Relaxed structures from a DFT study of interstitial Pt in HfSiO4 (I41/amd)

They can include metastable forms and reference structures, such as a clean host or a free molecule. Learned potentials proposed many of the starting structures, and made any amorphous part.

A periodic cell (Hf42O168PtSi42, charge -1, atomic moments summing to 0.9 μB), relaxed in r2SCAN:
253
Lattice="-13.1625 0 5.9708 -6.5812 -13.1625 0 3.2906 3.2906 14.927" pbc="T T T"
O -4.507 -8.21 0.316
Si -3.293 -4.933 0.746
O -7.088 -12.62 1.071
O -6.554 -10.265 1.158
O -9.879 -12.73 1.806
O -3.292 -6.147 1.827
O -3.292 -3.715 1.825
Si -6.579 -4.932 2.238
Hf -3.295 -1.636 2.233
Si -6.524 -11.492 2.259
O -1.215 -1.664 2.641
O -7.796 -8.213 2.654
O -5.364 -8.208 2.67
O -5.365 -1.641 2.658
O -11.935 -11.519 3.317
O -7.772 -11.503 3.347
O -7.795 -4.938 3.316
O -5.363 -4.923 3.318
O -5.407 -11.195 3.487
Hf -9.847 -11.518 3.728
Si -6.587 -8.208 3.743
Hf -9.865 -4.945 3.724
Hf -3.291 -4.933 3.73
Si -6.582 -1.639 3.735
O -9.865 -9.446 4.146
O -9.874 -7.016 4.148
O -9.798 -2.881 4.097
O -3.286 -2.86 4.145
O -3.284 -0.43 4.134
O -3.293 -6.997 4.153
O -13.169 -9.449 4.806
O -13.161 -7.02 4.808
O -6.578 -6.979 4.81
O -6.584 -2.857 4.811
O -6.585 -0.429 4.822
O 0.049 -0.444 4.77
O -6.649 -9.382 4.869
Hf -13.188 -11.52 5.228
Hf -6.577 -11.486 5.224
Si -9.877 -8.233 5.228
Hf -13.169 -4.961 5.22
Hf -6.581 -4.927 5.228
Si -9.867 -1.707 5.223
Si -3.287 -1.641 5.22
O -17.629 -11.197 5.468
O -15.263 -11.505 5.609
O -11.1 -11.521 5.639
O -8.665 -11.523 5.637
O -11.089 -4.948 5.641
O -8.656 -4.949 5.637
O -4.508 -4.927 5.64
O -2.076 -4.941 5.641
O -11.09 -1.986 6.248
O -15.238 -8.218 6.303
O -11.099 -8.246 6.3
O -8.671 -8.214 6.318
O -4.508 -8.225 6.305
O -8.655 -1.666 6.315
O -4.505 -1.644 6.298
O -2.075 -1.629 6.304
Si -16.512 -11.493 6.697
Si -9.881 -11.523 6.713
Hf -13.17 -8.243 6.718
Hf -6.592 -8.219 6.719
Si -9.87 -4.965 6.718
Si -3.292 -4.935 6.718
Hf -13.241 -1.736 6.672
Hf -6.574 -1.637 6.723
O -13.177 -10.307 7.13
O -6.586 -10.298 7.141
O -13.156 -6.186 7.137
O -6.583 -6.147 7.133
O -13.221 -3.784 7.093
O -6.578 -3.715 7.133
O -0.003 0.418 7.128
O -6.574 0.428 7.151
Pt -11.517 0.082 7.465
O -16.481 -10.266 7.799
O -9.869 -10.308 7.796
O -9.886 -6.184 7.794
O -3.295 -6.151 7.797
O -9.814 -3.784 7.835
O -3.283 -3.717 7.796
O -3.288 0.426 7.796
O -9.365 0.542 7.885
Si -13.161 -11.51 8.225
Hf -16.459 -8.231 8.214
Hf -9.877 -8.242 8.212
Hf -3.295 -8.231 8.209
Si -13.167 -4.965 8.211
Si -6.579 -4.933 8.212
Hf -3.275 -1.643 8.206
Si 0 1.636 8.203
Hf -9.792 -1.735 8.255
O -14.38 -8.229 8.628
O -11.948 -8.244 8.629
O -7.803 -8.225 8.627
O -5.369 -8.225 8.619
O -7.746 -1.676 8.633
O -5.332 -1.645 8.629
O -1.207 -1.646 8.619
O -11.944 -1.987 8.68
O -11.922 -11.518 9.282
O -7.788 -4.951 9.3
O -14.38 -4.948 9.292
O -11.948 -4.947 9.289
O -5.359 -4.929 9.286
O -1.213 1.639 9.288
O 1.218 1.636 9.281
O -14.321 -11.424 9.362
Hf -16.436 -11.494 9.71
Si -13.165 -8.229 9.708
Si -6.583 -8.228 9.7
Hf -9.868 -4.96 9.708
Hf -3.288 -4.938 9.702
Si -13.166 -1.705 9.704
Si -6.54 -1.648 9.714
Si 0.008 -1.644 9.699
Hf -3.287 1.64 9.701
O -9.871 -9.451 10.12
O -16.418 -9.428 10.128
O -9.878 -7.021 10.12
O -3.305 -7.013 10.107
O -9.807 -2.887 10.149
O -3.278 -2.863 10.116
O -9.884 -0.443 10.118
O -3.277 -0.43 10.116
O -13.145 -9.429 10.806
O -6.584 -9.445 10.775
O -13.167 -7.009 10.783
O -6.578 -7.011 10.78
O -13.236 -2.879 10.831
O -6.559 -2.861 10.793
O -6.564 -0.426 10.784
O 0.007 -0.427 10.776
Hf -13.154 -11.506 11.199
Si -16.45 -8.215 11.201
Si -9.877 -8.236 11.2
Si -3.301 -8.235 11.182
Hf -13.169 -4.942 11.207
Hf -6.582 -4.936 11.196
Si -9.863 -1.649 11.205
Si -3.283 -1.646 11.194
Hf -0.002 1.648 11.186
O -17.666 -11.545 11.646
O -15.232 -11.525 11.617
O -8.657 -4.952 11.612
O -11.091 -4.936 11.611
O -4.507 -4.924 11.599
O -2.074 -4.937 11.607
O -4.503 1.643 11.608
O -2.073 1.647 11.61
O 2.069 1.658 11.598
O -15.237 -8.213 12.285
O -11.092 -8.227 12.279
O -8.662 -8.228 12.277
O -4.512 -8.23 12.267
O -11.082 -1.671 12.278
O -8.648 -1.633 12.284
O -4.501 -1.642 12.272
O -2.069 -1.641 12.274
Hf -13.164 -8.228 12.695
Hf -6.59 -8.213 12.686
Si -9.873 -4.941 12.69
Si -3.294 -4.924 12.682
Hf -13.159 -1.646 12.681
Hf -6.574 -1.642 12.691
Hf 0.001 -1.642 12.683
Si -9.864 1.633 12.699
Si -3.291 1.645 12.688
O -13.165 -10.303 13.11
O -6.595 -10.295 13.1
O -13.163 -6.155 13.106
O -6.599 -6.133 13.083
O -13.158 -3.721 13.116
O -6.58 -3.712 13.105
O -6.581 0.426 13.109
O -0.02 0.432 13.088
O -16.442 -10.307 13.771
O -9.881 -10.301 13.766
O -9.88 -6.156 13.77
O -3.328 -6.136 13.758
O -9.864 -3.724 13.767
O -3.288 -3.706 13.759
O -9.854 0.42 13.783
O -3.295 0.429 13.766
Hf -9.878 -8.229 14.184
Hf -3.309 -8.203 14.173
Si -13.161 -4.94 14.187
Si -6.581 -4.931 14.18
Hf -9.866 -1.651 14.186
Hf -3.287 -1.643 14.181
Si -6.585 1.642 14.187
Si -0.039 1.645 14.168
O -5.423 -8.13 14.522
O -14.384 -8.234 14.6
O -11.952 -8.233 14.596
O -7.823 -8.224 14.601
O -7.794 -1.656 14.595
O -11.937 -1.647 14.594
O -5.361 -1.649 14.592
O -1.22 -1.631 14.596
O -14.379 -4.942 15.262
O -11.942 -4.939 15.261
O -7.796 -4.941 15.261
O -5.365 -4.929 15.259
O -7.8 1.643 15.265
O -5.368 1.642 15.264
O -1.246 1.648 15.254
O 1.167 1.615 15.25
Si -13.167 -8.237 15.679
Si -6.583 -8.214 15.66
Hf -9.868 -4.941 15.674
Hf -3.284 -4.939 15.671
Si -6.577 -1.651 15.671
Hf -9.873 1.64 15.671
Hf -3.302 1.651 15.676
O -16.473 -9.45 16.072
O -9.875 -9.441 16.086
O -9.873 -7.01 16.09
O -9.858 -2.866 16.083
O -3.284 -2.855 16.085
O -9.874 -0.435 16.091
O -3.296 -0.421 16.09
O -13.161 -7.01 16.743
O -13.161 -2.859 16.748
O -6.583 -0.432 16.74
O -13.161 -9.455 16.755
O -6.568 -7.009 16.754
O -6.577 -2.866 16.753
Si -9.863 -8.228 17.171
Hf -13.154 -4.931 17.165
Hf -6.572 -4.942 17.167
Si -9.868 -1.653 17.166
Hf -6.582 1.644 17.174
O -11.072 -4.919 17.563
O -8.645 -4.944 17.581
O -8.659 1.62 17.578
O -4.505 1.665 17.58
O -15.242 -8.251 18.206
O -11.08 -8.233 18.245
O -11.088 -1.666 18.238
O -8.653 -1.65 18.247
Si -9.879 1.642 18.649
Hf -13.167 -8.198 18.658
Si -9.867 -4.944 18.654
O -13.093 -6.095 19.014
O -13.169 -3.694 19.071
O -6.629 2.845 19.114
O -9.936 0.403 19.705
O -9.86 2.848 19.736
Si -13.156 -4.921 20.14
O -11.955 -1.657 20.555

A periodic cell (Hf42O168PtSi42, charge +1, atomic moments summing to 0.9 μB), relaxed in r2SCAN:
253
Lattice="-13.1625 0 5.9708 -6.5812 -13.1625 0 3.2906 3.2906 14.927" pbc="T T T"
O -4.506 -8.224 0.341
Si -3.292 -4.924 0.743
O -6.613 -10.27 1.14
O -7.015 -12.694 1.171
O -9.868 -12.731 1.812
O -3.288 -6.137 1.827
O -3.294 -3.711 1.826
Si -6.579 -4.921 2.242
Hf -3.313 -1.64 2.239
Si -6.61 -11.411 2.294
O -1.219 -1.696 2.637
O -7.796 -8.217 2.657
O -5.365 -8.219 2.668
O -5.369 -1.637 2.654
O -11.939 -11.52 3.31
O -7.797 -4.929 3.318
O -5.362 -4.92 3.321
O -7.817 -11.447 3.368
O -5.414 -11.271 3.451
Hf -9.871 -11.509 3.738
Si -6.587 -8.205 3.747
Hf -9.866 -4.951 3.72
Hf -3.294 -4.918 3.737
Si -6.585 -1.639 3.731
O -9.878 -9.444 4.147
O -9.874 -7.015 4.146
O -9.824 -2.878 4.101
O -3.29 -2.852 4.144
O -3.277 -0.423 4.137
O -3.294 -6.99 4.153
O -13.147 -9.451 4.805
O -13.165 -7.026 4.808
O -6.58 -6.981 4.815
O -6.577 -2.855 4.811
O -6.582 -0.425 4.814
O 0.004 -0.406 4.775
O -6.617 -9.393 4.861
Hf -13.116 -11.516 5.206
Si -9.876 -8.23 5.229
Hf -13.167 -4.98 5.21
Hf -6.577 -4.927 5.23
Si -9.851 -1.705 5.219
Si -3.278 -1.635 5.223
Hf -6.589 -11.476 5.26
O -11.077 -11.522 5.642
O -15.17 -11.416 5.579
O -11.092 -4.946 5.642
O -8.655 -4.944 5.636
O -4.505 -4.924 5.641
O -2.073 -4.927 5.641
O -8.655 -11.517 5.654
O -17.608 -11.4 5.658
O -15.239 -8.232 6.303
O -11.094 -8.238 6.306
O -8.665 -8.222 6.314
O -4.511 -8.208 6.319
O -11.07 -1.902 6.281
O -8.64 -1.692 6.311
O -4.495 -1.635 6.3
O -2.061 -1.636 6.299
Si -9.866 -11.522 6.729
Si -16.309 -11.373 6.692
Hf -13.162 -8.244 6.72
Hf -6.59 -8.21 6.727
Si -9.869 -4.975 6.712
Si -3.289 -4.929 6.722
Hf -13.264 -1.783 6.663
Hf -6.551 -1.646 6.713
O -13.16 -10.308 7.137
O -6.575 -10.295 7.148
O -13.164 -6.183 7.131
O -6.582 -6.144 7.135
O -13.189 -3.775 7.115
O -6.575 -3.713 7.136
O -6.587 0.426 7.136
O 0.01 0.431 7.134
Pt -11.613 0.243 7.356
O -9.602 0.458 7.716
O -16.393 -10.26 7.844
O -9.873 -10.307 7.805
O -9.879 -6.18 7.799
O -3.29 -6.144 7.804
O -9.832 -3.779 7.825
O -3.285 -3.712 7.799
O -3.288 0.424 7.804
Si -13.157 -11.522 8.22
Hf -16.453 -8.181 8.228
Hf -9.877 -8.242 8.213
Hf -3.295 -8.216 8.221
Si -13.167 -4.976 8.217
Si -6.577 -4.931 8.216
Hf -9.778 -1.775 8.221
Hf -3.274 -1.645 8.213
Si 0.006 1.643 8.218
O -14.382 -8.222 8.629
O -11.949 -8.238 8.628
O -7.801 -8.225 8.628
O -5.364 -8.221 8.633
O -11.939 -1.715 8.629
O -7.764 -1.668 8.631
O -5.343 -1.641 8.622
O -1.205 -1.643 8.62
O -14.371 -11.506 9.31
O -11.941 -11.522 9.296
O -14.38 -4.946 9.294
O -11.943 -4.94 9.284
O -7.793 -4.939 9.297
O -5.361 -4.932 9.294
O -1.213 1.641 9.294
O 1.222 1.644 9.296
Si -13.165 -8.228 9.708
Si -6.584 -8.226 9.706
Hf -9.865 -4.971 9.717
Hf -3.288 -4.929 9.703
Si -13.184 -1.654 9.708
Si -6.546 -1.647 9.712
Si 0.011 -1.645 9.701
Hf -3.287 1.64 9.707
Hf -16.431 -11.462 9.772
O -9.877 -9.452 10.12
O -16.439 -9.417 10.147
O -9.88 -7.022 10.12
O -3.281 -7.005 10.126
O -9.845 -2.862 10.114
O -3.283 -2.859 10.117
O -9.89 -0.423 10.067
O -3.282 -0.429 10.118
O -13.168 -9.442 10.791
O -6.584 -9.441 10.786
O -13.163 -7.01 10.785
O -6.585 -7.01 10.787
O -13.165 -2.86 10.79
O -6.566 -2.861 10.787
O -6.57 -0.425 10.78
O 0.011 -0.429 10.779
Si -16.456 -8.195 11.216
Si -9.885 -8.237 11.198
Si -3.281 -8.224 11.2
Hf -13.165 -4.94 11.202
Hf -6.579 -4.935 11.198
Si -9.872 -1.623 11.181
Si -3.286 -1.644 11.198
Hf -6.565 1.649 11.202
Hf -0.004 1.645 11.192
O -17.655 -11.523 11.637
O -15.237 -11.51 11.616
O -11.088 -4.934 11.603
O -8.657 -4.942 11.607
O -4.506 -4.925 11.608
O -2.072 -4.927 11.607
O -4.506 1.643 11.609
O -2.075 1.648 11.609
O 2.072 1.661 11.611
O -15.239 -8.205 12.291
O -11.099 -8.229 12.278
O -8.669 -8.228 12.275
O -4.507 -8.219 12.278
O -11.088 -1.63 12.258
O -8.653 -1.618 12.257
O -4.504 -1.641 12.275
O -2.072 -1.644 12.278
Hf -13.168 -8.224 12.694
Hf -6.61 -8.218 12.678
Si -9.873 -4.934 12.687
Si -3.289 -4.917 12.683
Hf -13.155 -1.641 12.689
Hf -6.577 -1.645 12.686
Hf -0.002 -1.648 12.683
Si -9.862 1.649 12.716
Si -3.291 1.648 12.688
O -13.168 -10.301 13.105
O -6.592 -10.296 13.103
O -13.162 -6.149 13.103
O -6.588 -6.144 13.095
O -13.156 -3.716 13.103
O -6.584 -3.716 13.099
O -6.586 0.431 13.102
O -0.022 0.428 13.088
O -16.445 -10.293 13.784
O -9.882 -10.298 13.764
O -9.879 -6.149 13.766
O -3.299 -6.139 13.757
O -9.871 -3.714 13.759
O -3.285 -3.71 13.771
O -9.856 0.43 13.784
O -3.295 0.432 13.767
Hf -3.373 -8.181 14.149
Hf -9.882 -8.224 14.179
Si -13.16 -4.933 14.183
Si -6.582 -4.931 14.179
Hf -9.867 -1.646 14.177
Hf -3.29 -1.635 14.181
Si -6.588 1.645 14.183
Si -0.042 1.641 14.166
O -14.383 -8.231 14.6
O -11.951 -8.232 14.6
O -7.818 -8.225 14.592
O -5.41 -8.177 14.551
O -7.798 -1.653 14.584
O -11.937 -1.645 14.588
O -5.364 -1.648 14.59
O -1.218 -1.636 14.594
O 1.171 1.602 15.247
O -14.376 -4.935 15.263
O -11.945 -4.937 15.262
O -7.798 -4.935 15.259
O -5.364 -4.928 15.258
O -7.8 1.646 15.269
O -5.372 1.646 15.263
O -1.241 1.651 15.258
Si -13.167 -8.234 15.675
Si -6.601 -8.218 15.667
Hf -9.87 -4.936 15.668
Hf -3.293 -4.904 15.676
Si -6.582 -1.652 15.665
Hf -9.871 1.645 15.684
Hf -3.303 1.651 15.67
O -16.447 -9.442 16.099
O -9.868 -9.443 16.077
O -9.867 -7.008 16.081
O -9.867 -2.863 16.08
O -3.286 -2.848 16.09
O -9.871 -0.429 16.093
O -3.295 -0.417 16.088
O -6.581 -7.008 16.75
O -6.589 -0.434 16.738
O -13.17 -9.446 16.766
O -13.168 -7.018 16.756
O -13.158 -2.861 16.751
O -6.581 -2.864 16.751
Si -9.863 -8.227 17.152
Hf -13.161 -4.932 17.164
Hf -6.581 -4.937 17.165
Si -9.871 -1.651 17.163
Hf -6.58 1.632 17.163
O -11.088 -4.944 17.577
O -8.653 -4.938 17.573
O -8.651 1.64 17.596
O -4.511 1.662 17.581
O -11.08 -8.238 18.223
O -11.088 -1.664 18.243
O -8.656 -1.651 18.248
O -15.244 -8.233 18.274
Hf -13.142 -8.225 18.629
Si -9.869 -4.948 18.651
Si -9.877 1.65 18.659
O -13.17 -6.149 19.065
O -13.166 -3.717 19.07
O -6.598 2.862 19.132
O -9.922 0.409 19.721
O -9.873 2.851 19.764
Si -13.167 -4.931 20.15
O -11.948 -1.647 20.56

A periodic cell (Hf42O168PtSi42, charge +3, atomic moments summing to 0.9 μB), relaxed in r2SCAN:
253
Lattice="-13.1625 0 5.9708 -6.5812 -13.1625 0 3.2906 3.2906 14.927" pbc="T T T"
O -4.507 -8.232 0.337
Si -3.294 -4.915 0.742
O -6.715 -10.269 1.087
O -6.888 -12.747 1.236
O -9.85 -12.727 1.825
O -3.29 -6.13 1.823
O -3.3 -3.703 1.828
Si -6.793 -11.375 2.223
Si -6.587 -4.916 2.249
Hf -3.351 -1.643 2.257
O -5.365 -8.248 2.639
O -1.228 -1.703 2.637
O -7.795 -8.237 2.658
O -5.389 -1.63 2.663
O -11.949 -11.523 3.306
O -7.803 -4.923 3.33
O -5.369 -4.929 3.326
O -7.816 -11.404 3.418
Hf -9.917 -11.501 3.748
Si -6.573 -8.24 3.733
Hf -9.875 -4.941 3.739
Hf -3.297 -4.919 3.738
Si -6.605 -1.646 3.739
O -9.887 -9.445 4.146
O -9.875 -7.009 4.148
O -3.302 -6.999 4.139
O -3.296 -2.847 4.144
O -3.277 -0.417 4.143
O -9.928 -2.838 4.183
O -13.144 -9.453 4.804
O -6.522 -9.487 4.787
O -13.164 -7.029 4.806
O -6.58 -7.03 4.817
O -6.585 -2.859 4.82
O -6.603 -0.429 4.82
O -0.005 -0.388 4.756
Hf -13.12 -11.515 5.201
Si -9.873 -8.229 5.226
Hf -13.17 -4.993 5.199
Hf -6.578 -4.942 5.226
Si -9.835 -1.608 5.222
Si -3.273 -1.634 5.227
Hf -6.645 -11.517 5.331
O -15.176 -11.396 5.548
O -11.087 -11.525 5.642
O -11.099 -4.944 5.646
O -8.66 -4.945 5.64
O -4.508 -4.929 5.637
O -2.076 -4.928 5.633
O -8.672 -11.525 5.676
O -17.649 -11.467 5.767
O -15.239 -8.227 6.297
O -11.086 -8.233 6.308
O -8.647 -8.249 6.294
O -4.516 -8.208 6.309
O -8.663 -1.705 6.338
O -4.49 -1.634 6.3
O -2.052 -1.632 6.297
O -11.126 -1.505 6.305
Si -9.89 -11.527 6.745
Si -16.275 -11.346 6.681
Hf -13.156 -8.243 6.718
Hf -6.582 -8.211 6.728
Si -9.875 -4.981 6.711
Si -3.291 -4.93 6.717
Hf -13.359 -1.815 6.661
Hf -6.526 -1.658 6.709
O -13.158 -10.314 7.134
O -6.586 -10.31 7.142
O -13.165 -6.179 7.125
O -6.587 -6.151 7.129
O -13.172 -3.767 7.12
O -6.575 -3.72 7.132
O -6.591 0.419 7.136
O 0.004 0.432 7.14
Pt -11.496 0.16 7.488
O -9.541 0.453 7.71
O -16.33 -10.26 7.846
O -9.883 -10.308 7.809
O -9.87 -6.177 7.802
O -3.292 -6.145 7.797
O -9.88 -3.758 7.799
O -3.283 -3.713 7.795
O -3.295 0.417 7.81
Si -13.126 -11.527 8.213
Hf -16.445 -8.162 8.212
Hf -9.876 -8.248 8.211
Hf -3.298 -8.212 8.204
Si -13.165 -4.982 8.218
Si -6.58 -4.937 8.213
Hf -3.26 -1.65 8.221
Si -0.002 1.643 8.237
Hf -9.687 -1.816 8.296
O -14.382 -8.225 8.626
O -11.949 -8.24 8.623
O -7.801 -8.23 8.62
O -5.369 -8.223 8.625
O -7.723 -1.682 8.645
O -5.322 -1.643 8.621
O -1.195 -1.644 8.62
O -11.929 -1.721 8.651
O -18.469 -11.603 8.927
O -14.339 -11.517 9.314
O -11.926 -11.526 9.297
O -14.382 -4.943 9.289
O -11.941 -4.943 9.285
O -7.803 -4.93 9.287
O -5.366 -4.939 9.292
O -1.22 1.64 9.3
O 1.216 1.649 9.303
Si -13.163 -8.233 9.704
Si -6.587 -8.225 9.703
Hf -9.867 -4.994 9.728
Hf -3.29 -4.924 9.697
Si -13.2 -1.658 9.717
Si -6.502 -1.65 9.73
Si 0.019 -1.64 9.704
Hf -3.285 1.637 9.717
Hf -16.325 -11.45 9.764
O -9.875 -9.454 10.12
O -16.466 -9.429 10.135
O -9.879 -7.028 10.118
O -3.274 -7.001 10.116
O -9.81 -2.872 10.134
O -3.278 -2.857 10.117
O -9.85 -0.433 10.064
O -3.274 -0.429 10.124
O -13.168 -9.449 10.784
O -6.587 -9.439 10.786
O -13.163 -7.013 10.781
O -6.592 -7.01 10.784
O -13.167 -2.858 10.794
O -6.546 -2.863 10.798
O -6.552 -0.422 10.787
O 0.015 -0.424 10.781
Si -16.463 -8.199 11.205
Si -9.887 -8.242 11.199
Si -3.277 -8.22 11.181
Hf -13.166 -4.951 11.199
Hf -6.577 -4.935 11.199
Si -9.856 -1.623 11.198
Si -3.281 -1.644 11.203
Hf -6.543 1.648 11.219
Hf -0.01 1.647 11.201
O -17.678 -11.522 11.533
O -15.25 -11.504 11.611
O -8.655 -4.952 11.607
O -11.085 -4.934 11.601
O -4.506 -4.918 11.602
O -2.068 -4.913 11.599
O -4.503 1.645 11.614
O -2.077 1.651 11.617
O 2.067 1.668 11.619
O -11.091 -1.627 12.246
O -15.244 -8.214 12.274
O -11.101 -8.231 12.275
O -8.671 -8.227 12.277
O -4.506 -8.212 12.262
O -8.645 -1.611 12.274
O -4.499 -1.638 12.283
O -2.068 -1.641 12.282
Si -16.492 -11.511 12.679
Hf -13.17 -8.224 12.684
Hf -6.623 -8.217 12.67
Si -9.871 -4.931 12.688
Si -3.286 -4.899 12.671
Hf -13.151 -1.665 12.703
Hf -6.566 -1.645 12.702
Hf -0.005 -1.645 12.684
Si -3.291 1.653 12.696
O -13.172 -10.299 13.102
O -6.609 -10.291 13.103
O -6.576 -6.151 13.103
O -13.165 -6.15 13.095
O -13.154 -3.72 13.099
O -6.589 -3.715 13.102
O -6.589 0.435 13.102
O -0.036 0.432 13.094
O -3.287 -6.129 13.738
O -16.495 -10.293 13.751
O -9.89 -10.293 13.77
O -9.88 -6.145 13.767
O -9.87 -3.706 13.757
O -3.285 -3.702 13.772
O -9.907 0.436 13.753
O -3.3 0.438 13.776
Hf -3.384 -8.158 14.088
Hf -9.888 -8.218 14.175
Si -13.16 -4.937 14.18
Si -6.584 -4.93 14.18
Hf -9.86 -1.641 14.181
Hf -3.29 -1.623 14.182
Si -6.6 1.649 14.183
Si -0.082 1.647 14.162
O -14.389 -8.229 14.584
O -11.954 -8.224 14.59
O -7.816 -8.224 14.59
O -5.392 -8.226 14.568
O -11.934 -1.642 14.585
O -7.795 -1.631 14.6
O -5.364 -1.632 14.603
O -1.218 -1.632 14.595
O 1.139 1.612 15.247
O -14.376 -4.932 15.258
O -11.945 -4.933 15.26
O -7.797 -4.934 15.263
O -5.365 -4.916 15.259
O -7.818 1.648 15.263
O -5.392 1.65 15.271
O -1.262 1.66 15.27
Si -13.173 -8.225 15.657
Si -6.606 -8.222 15.665
Hf -9.871 -4.929 15.667
Hf -3.3 -4.87 15.661
Si -6.581 -1.634 15.683
Hf -9.883 1.651 15.673
Hf -3.326 1.653 15.673
O -16.443 -9.441 16.085
O -9.876 -9.444 16.077
O -9.864 -7.003 16.074
O -9.869 -2.853 16.08
O -3.293 -2.842 16.096
O -9.869 -0.417 16.09
O -3.299 -0.413 16.096
O -13.171 -7.011 16.745
O -13.179 -9.435 16.751
O -6.568 -7.013 16.752
O -13.152 -2.856 16.751
O -6.581 -2.851 16.763
O -6.59 -0.419 16.772
Si -9.869 -8.222 17.139
Hf -13.163 -4.918 17.154
Hf -6.587 -4.923 17.163
Si -9.871 -1.641 17.162
Hf -6.598 1.647 17.159
O -11.093 -4.948 17.578
O -8.655 -4.938 17.571
O -4.537 1.646 17.596
O -8.656 1.675 17.604
O -11.082 -8.226 18.211
O -11.086 -1.651 18.246
O -15.246 -8.228 18.277
O -8.66 -1.644 18.252
Hf -13.128 -8.198 18.587
Si -9.871 -4.95 18.647
Si -9.882 1.67 18.665
O -13.193 -6.157 19.075
O -13.164 -3.714 19.067
O -6.547 2.918 19.111
O -9.904 0.428 19.738
O -9.898 2.865 19.785
Si -13.168 -4.925 20.145
O -11.944 -1.63 20.564

A periodic cell (Hf16O64PtSi16, charge +4), relaxed in r2SCAN with forces of up to 0.17 eV/Å left:
97
Lattice="6.5812 -6.5812 5.9708 6.5812 6.5812 5.9708 -6.5812 -6.5812 5.9708" pbc="T T T"
Pt 1.607 0.157 1.519
O -1.22 -1.71 2.642
O 1.266 -1.464 2.707
Si -0.044 -1.627 3.747
Hf 3.426 1.699 3.799
O 3.328 -0.421 4.134
O 3.307 -2.859 4.176
O 0.064 -2.88 4.761
O -0.021 -0.448 4.868
Hf 0.041 -4.93 5.192
Si 3.291 -1.617 5.248
O -2.057 -4.857 5.534
O 4.464 -4.937 5.647
O 2.05 1.64 5.565
O 4.502 1.697 5.644
O 2.059 -4.931 5.667
O -4.579 -5.033 6.077
O 2.07 -1.638 6.313
O 4.507 -1.612 6.311
Hf 6.325 4.841 6.582
Si -3.061 -4.808 6.747
Hf 0.008 -1.673 6.749
Hf 6.583 -1.558 6.703
Si 3.246 1.658 6.684
Si 3.271 -4.938 6.76
O 6.294 -6.257 7.063
O -0.007 -3.721 7.111
O 6.586 0.484 7.084
O 6.641 2.893 7.143
O -0.026 -6.127 7.157
O 6.445 -3.622 7.226
O -2.976 -6.152 7.778
O 3.243 -6.174 7.805
O 3.337 -3.725 7.841
O 3.248 0.448 7.77
O 3.254 2.865 7.777
O -3.095 -3.679 7.857
Hf 3.272 -8.216 8.244
Si 0.037 -4.9 8.223
Hf 3.281 -1.638 8.202
Si 6.612 1.656 8.196
Hf -3.116 -8.368 8.332
O 1.224 -1.662 8.625
O -1.219 -1.631 8.606
O 5.34 -1.518 8.605
O 7.808 -1.472 8.56
O -1.152 -8.272 8.7
O 1.232 -8.21 8.662
Si 6.492 -4.255 8.68
O 7.923 -5.067 8.929
O -1.162 -4.924 9.327
O 1.241 -4.906 9.299
O 5.392 1.625 9.255
O 7.8 1.597 9.309
O 5.348 -5.105 9.389
Si 6.595 -1.597 9.612
Hf 3.347 1.654 9.584
Hf 3.28 -4.946 9.736
Si -0.006 -1.624 9.673
Hf 9.86 1.615 9.74
Si 0.068 -8.243 9.783
O 3.255 -9.479 10.135
O 3.303 -7.026 10.125
O 6.682 -3.209 10.067
O 9.774 -2.853 10.099
O 3.309 -0.366 10.15
O 9.836 -0.422 10.137
O 3.275 -2.834 10.169
O -0.044 -0.414 10.747
O 0.027 -6.994 10.796
O -0.056 -2.851 10.76
O 0.043 -9.445 10.858
O 6.553 -0.614 10.876
Hf -0.128 -11.503 11.245
Si 3.302 -8.244 11.201
Hf 0.035 -4.933 11.197
Si 9.74 -1.65 11.18
Si 3.329 -1.593 11.202
Hf 6.504 -5.07 11.369
O 2.08 -4.94 11.617
O 4.501 -4.898 11.682
O 2.098 -8.247 12.289
O 4.534 -8.232 12.259
O 4.508 -1.724 12.325
O 8.548 -1.695 12.269
O 10.951 -1.688 12.264
O 2.02 -1.47 12.275
Si 3.264 -4.935 12.721
Hf 6.587 -1.563 12.825
O 6.603 -3.703 13.086
O 6.6 -6.133 13.186
O 3.318 -6.134 13.798
O 3.217 -3.719 13.802
Hf 3.307 -8.176 14.166
Si 6.613 -4.885 14.251
O 5.361 -4.855 15.291
O 7.808 -4.895 15.367
